Simulation summary

TiRuAl₅ [P4/mmm], biaxially strained by -1% in the (001) plane | rMS-RPBEl | cell volume per atom: 16.1 Å³ per atom
MnGaGe [P4/nmm], biaxially strained by +3.6% in the (001) plane, cell otherwise fixed | rSCAN | electronic DOS in a window of about ±0.2 eV centered on the Fermi energy: 0.531 states/eV per atom | electron spin polarization in an energy window around E_F: -29.26 % | max. atomic spin moment m_s: 3.246 μB [measured: unstrained MnGaGe (Cu2Sb type, P4/nmm): ordered moment 1.66 μB (for Mn, M(I) site)]
alpha′-Ga₂S₃ [Cc], under +2.25% shear between [001] and [010] | r²SCAN (remark: doubtful) | directionally averaged hole effective mass (harmonic mean): 0.880 m_e
ordered Ba₀.₂₅Sr₀.₇₅O [Cmmm] | GGA-PBEsol | directionally averaged hole effective mass (harmonic mean): 1.123 m_e
CoCu [Pm3̄m] | PET-OMat-S (machine-learned potential) | elastic stiffness c11: 148.0 GPa | elastic stiffness c12: 173.9 GPa | elastic stiffness c44: 138.0 GPa
CdScSbS [R3m] | B3PW91 | computed smallest valence-to-conduction band gap at the same k-point: 1.618 eV
Zr₂NiGeSi [C2/m], biaxially strained by +2.4% in the (001) plane | LDA | electronic DOS in a window of about ±0.2 eV centered on the Fermi energy: 0.529 states/eV per atom
Ag₂HgSnSe₄ [Pmn2₁], ε_[010] = +2%, uniaxial | r²SCAN | lattice parameter a: 8.394 angstrom | b: 7.649 angstrom | c-axis lattice parameter: 7.065 angstrom | mass density: 6.230 g/cm³ | mean nearest-neighbor separation: 2.593 angstrom | min. Ag–1NN distance: 2.636 angstrom [measured: Ag2HgSnSe4 (Pmn21): a = 8.461, b = 7.34, c = 6.99 Å (diffraction, on the paper's own axes); unstrained Ag2HgSnSe4 (orthorhombic, Pmn21): density 6.523 g/cm³ (calculated from X-ray data)]
Ru6CoNi [Pm-3] | GGA-PBEsol | R at 589 nm: 76.14 % | RI at 589 nm: 2.122 | Im(ñ) at 589 nm: 5.082 | RI at 193 nm: 0.733 | Im(ñ) at 193 nm: 2.461
AgCdGaTe₂Se [Cc], biaxially strained by +1.5% in the (100) plane | MACE-MPA-0 (machine-learned potential) | cell volume per atom: 31.8 Å³ per atom
Sr₂CuO₂Cl₂ [I4/mmm] | LDA | cell volume per atom: 16.5 Å³ per atom [measured: volume 17.63 Å³/atom (diffraction)]
Cu3Ag3Sn2Bi2 [Pm] | optB88-vdW (remark: doubtful: it includes the strain energy of another functional's geometry) | E_form: 0.11 eV atom⁻¹